YCuS2 in P2/m / HISS / calculated direct gap E_g,dir 2.895 eV
Al3PAs2 in Imm2, at 8 GPa / WC / calculated direct gap E_g,dir 1.317 eV
YAlO3 in Imma, -3% uniaxial strain along [100], other dimensions held / DFT-r2SCAN / calculated direct gap E_g,dir 4.970 eV
Ge2Si in I-4m2 / TPSS / calculated direct gap E_g,dir 0.539 eV
CaO2Zn in Cmcm / B1WC / calculated direct gap E_g,dir 3.657 eV
GeO6SeSr in P312 / rMGGAC / calculated direct gap E_g,dir 4.068 eV
AlBP2 in P-4m2, at 12 GPa / DFT-HSE06 / calculated direct gap E_g,dir 1.349 eV
Bi4O4Se3 in Amm2, -3.6% biaxial strain in the (010) plane, other dimensions held / DFT-HSE06 / calculated direct gap E_g,dir 1.930 eV / E_strain 29.29 meV/atom / half-trace of the in-plane stress tensor (compression negative) -7.300 GPa
H6LuNaRu in F-43m, +2.25% shear strain between [110] and [001] / DFT-HSE06 / calculated direct gap E_g,dir 4.082 eV
Al3AsP2 in C222, at 3 GPa / LDA+SOC / calculated direct gap E_g,dir 1.266 eV
HgCdSTe in R3m / r2SCAN0 / calculated direct gap E_g,dir 0.669 eV
AlSSi in R-3m, -0.75% biaxial strain in the (0001) plane / rev-vdW-DF2 / calculated direct gap E_g,dir 1.342 eV
CaAg2Se2 in P-3m1 / DFT (LDA) / calculated direct gap E_g,dir 0.458 eV
ordered AgBr0.2I0.8 in I4/mmm / DFT-PBEsol / calculated direct gap E_g,dir 1.977 eV
GaAl6Sb7 in R3m / vdW-DF3-opt2 / calculated direct gap E_g,dir 0.596 eV
ordered Mg0.25Zn0.75Te in P-43m, +3% biaxial strain in the (110) plane / DD-RSH-CAM / calculated direct gap E_g,dir 2.303 eV [measured: unstrained Mg0.25Zn0.75Te (alloy, F-43m): band gap 2.4 eV (UV-vis-NIR transmittance)]
CaF6Ni in R-3, +1.5% uniaxial strain along [1-100] / DFT-PBEsol / calculated direct gap E_g,dir 1.596 eV
ordered SrSi1.5Ge0.5O5 in P-1, on the lattice of Ca2Si3GeO10 / DD-r2SCANH / calculated direct gap E_g,dir 8.490 eV
Cs2F6Pd in P-3m1 / DFT-r2SCAN / calculated direct gap E_g,dir 2.795 eV
ClCsHRb in R3m, +1.6% biaxial strain in the (0001) plane / evGW0@r2SCAN / calculated direct gap E_g,dir 6.431 eV
ordered CaTiSn0.5Si0.5O5 in C2, +2.25% biaxial strain in the (010) plane / DFT-HSE06 / calculated direct gap E_g,dir 4.431 eV / E_strain 7.250 meV/atom / half-trace of the in-plane stress tensor (compression negative) 3.993 GPa
CGe2Si5 in I-42m / r2SCAN50 / calculated direct gap E_g,dir 2.837 eV
PtS in P42/mmc, +2.25% shear strain between [110] and [001] / BLYP (remark: doubtful: the gap is so narrow that the bands may be crossed or inverted) / calculated direct gap E_g,dir 0.133 eV [measured: unstrained PtS (P42/mmc): band gap 0.64 eV (thermal gap)]
β-beryllium monoxide / DFT-HSE06 / calculated direct gap E_g,dir 9.180 eV [measured: BeO (wurtzite, P63mc): band gap 10.6 eV]